Computed values

Formula, Symmetry, Case, Theory, Remark, Result, experiment
Cd1 Ga1 N1 O1, "Pca2_1, No. 29", -, r²SCAN+rVV10, -, theoretical density 6.62 g/cm³; formation energy with respect to competing phases 49 meV per atom; E_coh 3.98 eV per atom, -
CuMgInTe3, C222, -, r²SCAN+rVV10, -, incompressibility 47 GPa, -
magnesium orthotellurate (14-50) surface, "R-3, No. 148", -, r2SCAN meta-GGA, -, surface energy 1.51 J/m^2, -
Ag1 Al1 Te4 Zn2, "I-42m, No. 121", -, G₀W₀@r²SCAN (with r²SCAN's spin-orbit coupling added), -, "minimum vertical band gap from one-shot GW with spin-orbit coupling 2.10 eV; calculated direct QP gap minus fundamental QP gap (G_0W_0, SOC included) 0.00 eV", -
Ag6SiO4(SO4), I41/amd, -, r2SCAN meta-GGA, -, shear modulus μ 23 GPa; modulus of elasticity in tension 64 GPa, -
Gd3 In1 N1, "Pm-3m, No. 221", -, r2SCAN meta-GGA, -, shear modulus μ 60 GPa; modulus of elasticity in tension 146 GPa, -
Dy1 In5 Pd1, "P4/mmm, No. 123", -, r2SCAN meta-GGA, 4f moments left out, net magnetic moment μ 0.00 Bohr magnetons per atom, -
Si3 Yb5 (112) surface, "I4/mcm, No. 140", -, r2SCAN meta-GGA, -, surface energy 1.02 J/m^2, -
Cu2 O5 S2 Sc2 Sr3 (001) surface, "I4/mmm, No. 139", -, r2SCAN meta-GGA, -, ionization potential (IP) 5.20 eV, -
Ca1 Ge2 Mn1 Ru1, "I-4m2, No. 119", -, r2SCAN meta-GGA, -, minimum site-exchange energy of two unlike atoms 0.23 eV, -
C2 Zr3, "R-3m, No. 166", Mg at an interstitial site, r2SCAN meta-GGA, -, E_bind (single Mg interstitial) -2.75 eV; insertion voltage V_ins (one Mg atom added) -1.38 V; volume occupied by a single inserted Mg atom 19.8 Å3; change in the cell's net magnetic moment due to a single magnesium interstitial 0.00 μ_B, -
Nb6 Pd1 Rh1 (312) surface, "Pm-3, No. 200", -, r2SCAN meta-GGA, -, work function φ 3.93 eV, -
calcium wolframate (112) surface, "I4_1/a, No. 88", on: cation, r2SCAN meta-GGA, -, adsorption energy E_ads of CO on a surface metal or metalloid cation -0.38 eV; adsorption energy E_ads of H2O on a surface metal or metalloid cation -1.24 eV; adsorption energy difference (CO minus H2O) at a metal or metalloid cation site 0.86 eV, -
TlC4N4H2, "C2/c, No. 15", -, r2SCAN meta-GGA, -, enthalpy of formation 0.15 eV per atom, -
Li1 P1 Sr1, "P6_3/mmc, No. 194", -, HSE06 hybrid DFT, -, net magnetic moment μ 0.00 Bohr magnetons per atom, -
Ni1 Pd1 Si2, "P2_1/m, No. 11", Mg at an interstitial site, r2SCAN meta-GGA, with one Si atom pushed out of its site, insertion voltage V_ins (one Mg atom added) -0.79 V; volume occupied by a single inserted Mg atom 21.4 Å3, -
C1 In32, "Pm-3m, No. 221", NM calculation, r2SCAN meta-GGA, -, calculated band gap Eg 0.00 eV, -
Cd2 Hg1 Te3, "Cc, No. 9", F at an interstitial site, "r²SCAN+rVV10, against HSE06's band edges", -, EC − ED 0.99 eV, -
LaVO4, P21/c, -, r2SCAN meta-GGA, -, theoretical density 5.04 g/cm³; formation energy with respect to competing phases 10 meV per atom; E_coh 6.60 eV per atom, -
Ga5 Ni1 Y1, "P4/mmm, No. 123", -, r2SCAN meta-GGA, -, net magnetic moment μ 0.00 Bohr magnetons per atom, -
Ag1 Al1 Mg2 Se4, "Pmn2_1, No. 31", -, r2SCAN meta-GGA, -, enthalpy of formation -1.11 eV per atom, -
YCu18Sc17O36, P-3m1, (10-10) surface, r2SCAN meta-GGA, -, surface energy 0.91 J/m^2, -
Cd1 Cu2 O4, "I4_1/a, No. 88", -, r2SCAN meta-GGA, -, theoretical density 6.75 g/cm³; formation energy with respect to competing phases -60 meV per atom; E_coh 3.73 eV per atom, -
Li2CdSnS4, Pmn21, -, r2SCAN meta-GGA, -, cell volume per atom 22.8 Å3/atom, "volume 22.48 Å³/atom (296 K, diffraction)"